Calculated properties

FeCoNi (P3m1), Pt substituting for Fe, 1 in 9 by r2SCAN meta-GGA -> D(E) averaged from about 0.4 eV below to about 0.4 eV above E_F 0.927 states/eV per atom, electron spin polarization in an energy window around E_F -70.95 %, net spin magnetization integrated over the cell 46.13 Bohr magnetons, max. atomic spin moment m_s 2.914 Bohr magnetons
Ge2 W1(110) slab (I4/mmm), 4.7 Å film by DFT (PBE) -> D(E) averaged from about 0.2 eV below to about 0.2 eV above E_F 0.926 states/eV per atom
BPSO3 (P1) by DFT (PBEsol) -> orientationally averaged electronic relative permittivity ε_r,∞ 3.428, directionally averaged long-wavelength refractive index 1.851
c-BP by DFT (PBE) -> V/N 11.7 Å3/atom; vs experiment: volume = 11.77 Å³/atom (diffraction)
HfSnO4 (Cmmm) by DFT (PBEsol) -> length of lattice vector a 6.775 Å, lattice constant b 6.827 Å, c-axis lattice parameter 3.198 Å, ρ 8.109 g/cm³, mean nearest-neighbour (NN) spacing 2.074 Å, average bond length from Sn to its 6 closest atoms 2.080 Å
tetragonal HfO2, under +3% of biaxial strain in the (001) plane by DFT (PBEsol) -> length of lattice vector a 3.659 Å, c-axis lattice parameter 5.078 Å
hexagonal Ni2P by DFT (PBEsol) -> length of lattice vector a 5.802 Å, c-axis lattice parameter 3.324 Å, ρ 7.627 g/cm³, mean nearest-neighbour (NN) spacing 2.235 Å, average bond length from P to its 9 closest atoms 2.321 Å; vs experiment: a = 5.864, c = 3.385 Å (Fe2P type, 915 degrees noted beside entry), density = 7.33 g/cm³ (hexagonal)
hexagonal BaTiS3 (P63/mmc) by DFT (PBEsol) -> V/N 22.0 Å3/atom; vs experiment: volume = 22.92 Å³/atom (diffraction)
L10 PdPt (P4/mmm) by DFT (PBE) -> length of lattice vector a 2.793 Å, c-axis lattice parameter 3.944 Å, ρ 16.27 g/cm³, mean nearest-neighbour (NN) spacing 2.791 Å, shortest nearest-neighbor distance 2.791 Å
Cd6Hg2MgZnSe10 (P1) by DFT (PBEsol) -> ΔH_f -0.56 eV per atom
orthorhombic tridymite (SiO2) (C2221), (110) surface, 13.2 Å film by BLYP -> ionization potential (IP) 6.26 eV; vs experiment: SiO2 (amorphous): ionisation energy = 9.4 eV
LiGaTe2 (R3m) by PET-OMat-S (machine-learned potential) -> lowest optical-branch frequency at the BZ center (negative for an imaginary mode) 32.83 cm⁻¹
ordered Sb2Se1.5Te1.5, two-dimensional (2D) nanosheet by TPSS (remark: doubtful) -> CBM depth below vacuum 4.60 eV
ordered Mg0.5Zn0.5O (R-3m), neutral zinc-on-magnesium antisite defect (Zn_Mg), 28-atom cell by r2SCAN meta-GGA -> computed width of the largest electronic gap close to E_F 2.984 eV, computed E_LUMO − E_HOMO 2.984 eV; vs experiment: Mg0.5Zn0.5O (alloy, P63mc): band gap = 4.5 eV (film)
ordered Mg0.25Cd0.75Se0.5Te0.125S0.375 (Cm) by MACE-MPA-0+D3(BJ) (machine-learned potential) -> aggregate shear-wave velocity V_S 1.660 km/s, Debye temperature derived from elastic moduli 184.6 K
Cd1 Mo1 O6 Sn1(11-20) slab (P312), 5.3 Å film by revTPSS (remark: doubtful: it includes the strain energy of another functional's geometry) -> γ_surf 0.73 J/m²